First-principles data

SevenNet-0 (machine-learned potential) predicts that 2H-BaMnO<sub>3</sub> in P6<sub>3</sub>/mmc ((10-10) plane strained biaxially by +1%) (remark: not the ground state) has an energy difference ΔE with respect to the unstrained lattice of 1.524 meV/atom and a mean biaxial stress (tension positive) of 1.664 GPa.
DFT (LDA) predicts that Ta in Im-3m (at 20 GPa) has a density of states within about 0.2 eV of the Fermi energy of 1.162 states/eV per atom, a mean Fermi velocity ⟨v<sub>F</sub>⟩ of 7.014 10⁵ m/s, an isotropically averaged Drude plasma energy of 10.33 eV and a ρ<sub>0λ</sub> averaged over transport directions of 3.698 10⁻¹⁶ Ω m². In experiments on Ta (Im-3m) at ambient pressure, the plasma energy is 7.2 eV (295 K, Drude fit).
DFT-r2SCAN predicts that B2 MoW in Pm-3m has an atomic volume of 16 Å3/atom.
GFN1-xTB (tight binding) predicts that GeN<sub>4</sub>Si<sub>2</sub> in Cc ((001) plane strained biaxially by -3%, remaining dimensions unchanged) (remark: doubtful) has a directionally averaged hole effective mass (harmonic mean) of 2.552 m₀.
DFT-PBE gives GaAlN2 in P3m1 (+1.5% biaxial strain in the (0001) plane) a (0001) out-of-plane strain of -0.737 %.
rigid-ion Morse (force field) gives O<sub>4</sub>SnZr in Cmmm an atomic volume of 12 Å3/atom.
DFT-PBEsol predicts that orthorhombic LiMgN ((100) plane strained biaxially by -4.5%) has a lowest optical phonon frequency at Γ (imaginary shown as negative) of 173.5 cm⁻¹ and a mean electronic dielectric constant ε<sub>∞</sub> of 4.996.
DFT-r2SCAN gives NiFe in Pm-3m an atomic volume of 11 Å3/atom. Experiment gives NiFe (P4/mmm) a volume of 11.49 Å³/atom (diffraction).
MACE-MPA-0 (machine-learned potential) gives Mg<sub>2</sub>O<sub>6</sub>TiZr in P4/mmm a lowest optical phonon frequency at Γ (imaginary shown as negative) of -285.9 cm⁻¹.
PW91 gives gamma′-Co<sub>4</sub>N a total magnetic moment per atom of 1.2 μ_B/atom.
DFT-PBE predicts that AuNaO<sub>8</sub>Re<sub>2</sub> in I-4 (pressurized to 4.5 GPa) has an effective mass of electrons of 0.77 m₀.
revPBE predicts that MgCuO2 in P-6m2 has a calculated band gap E<sub>g</sub> of 0.0 eV.
DFT-PBE predicts that BaO<sub>6</sub>SrZr<sub>2</sub> in Amm2 (+1.5% shear, axes [010] and [001]) has an effective mass of electrons of 0.58 m₀.
PET-MAD-S 1.6 (machine-learned potential) predicts that Ag<sub>2</sub>As<sub>2</sub>Ba in I4/mmm (under uniaxial strain of +4.5% in the [100] direction) has an energy difference ΔE with respect to the unstrained lattice of 10.62 meV/atom and a uniaxial stress (+ tensile, − compressive) of 3.158 GPa.
PET-MAD-S 1.6 (machine-learned potential) gives TaVS5 in I4mm (remark: without LO-TO splitting) a highest-frequency Γ mode without LO–TO splitting of 465 cm⁻¹.
PET-OMat-S (machine-learned potential) gives Ag<sub>3</sub>Ge<sub>2</sub>In<sub>2</sub> in C2/m (remark: doubtful) a lowest optical phonon frequency at Γ (imaginary shown as negative) of 20.87 cm⁻¹.
DFT-PBE gives TiC2O6 in C2 (remark: doubtful) an effective mass of electrons of 4.05 m₀.
DFT-PBEsol predicts that CsF<sub>2</sub>N<sub>2</sub>Re in C2/c has a minimum distance from N to its nearest neighbors of 1.744 Å and a maximum distance from N to its first-shell neighbors of 1.744 Å.
PBE0 gives Ba6SnPbO2 in Fm-3m a calculated band gap E<sub>g</sub> of 0.5 eV.
SevenNet-0 (machine-learned potential) gives Ge<sub>2</sub>Si<sub>4</sub>W<sub>3</sub> in C2/m (+3% shear, axes [001] and [010]) an energy difference ΔE with respect to the unstrained lattice of 1.889 meV/atom and a shearing stress (τ) of 1.433 GPa.
r²SCAN+D3(BJ) predicts that Al<sub>4</sub>As<sub>5</sub>Ga in Imm2 (remark: doubtful: it includes the strain energy of another functional's geometry) has an enthalpy of formation of -0.6 eV per atom.
AM05 gives K2Ba3Sr3 in R3m an enthalpy of formation of 0.1 eV per atom.
DFT-PBE predicts that NaLaZr2O6 in Pmm2 has an enthalpy of formation of -3.2 eV per atom.
PET-OMat-S (machine-learned potential) gives Sc2Ru3Fe3C2 in P-4m2 a C<sub>44</sub> of 80.36 GPa, a Poisson's ratio (Voigt–Reuss–Hill average) of 0.252, an isotropic aggregate V<sub>P</sub> of 6.202 km s⁻¹, a S-wave velocity of the polycrystalline material of 3.573 km s⁻¹ and a Debye temperature Θ<sub>D</sub> from the average sound velocity of 508.9 K.
DFT-PBE gives O<sub>8</sub>Ti<sub>3</sub>Zr in P-4m2 a lattice parameter a of 3.861 Å, a cell parameter along the c axis of 9.993 Å, a theoretical density of 4.045 g/cm^3, a mean nearest-neighbour (NN) spacing of 1.982 Å, a minimum distance from Ti to its nearest neighbors of 1.967 Å and a maximum distance from Ti to its first-shell neighbors of 2.013 Å.
DFT-PBE predicts that Ba<sub>2</sub>O<sub>9</sub>SrTi<sub>3</sub> in Cmmm (uniaxial [010] strain of -3.6%, laterally clamped) has a calculated band gap E<sub>g</sub> of 1.7 eV.
DFT-r2SCAN predicts that IrMoO<sub>5</sub> in Amm2 ((001) plane strained biaxially by -1.6%) has a density of states within about 0.2 eV of the Fermi energy of 0.231 states/eV per atom, an energy difference ΔE with respect to the unstrained lattice of 12.97 meV/atom and a mean biaxial stress (tension positive) of -9.932 GPa.
DFT-PBE gives Fe2OF3 in Cmcm (+0.5% biaxial strain in the (001) plane) (remark: not the ground state) an atomic volume of 12 Å3/atom.
PBEsol+D3(BJ) predicts that KBi2 in Fd-3m (remark: doubtful: the k-mesh, or the interpolation on it, may be too coarse) has a density of states within about 0.2 eV of the Fermi energy of 0.613 states/eV per atom.
PBE+D3(BJ) gives MoNbSSe<sub>3</sub> in P3m1 ((0001) plane strained biaxially by +1.5%) an atomic volume of 20 Å3/atom.
SevenNet-0 (machine-learned potential) gives GeO<sub>4</sub>Si in Cmmm (pressurized to 6 GPa) an atomic volume of 9 Å3/atom.
revPBE predicts that AgCo<sub>2</sub>Ru in P3m1 has a density of states within about 0.2 eV of the Fermi energy of 0.962 states/eV per atom, a mean Fermi velocity ⟨v<sub>F</sub>⟩ of 3.071 10⁵ m/s, a spin polarisation of the electronic states near the Fermi level of -9.23 % and a highest spin moment of any atom of 1.784 μB.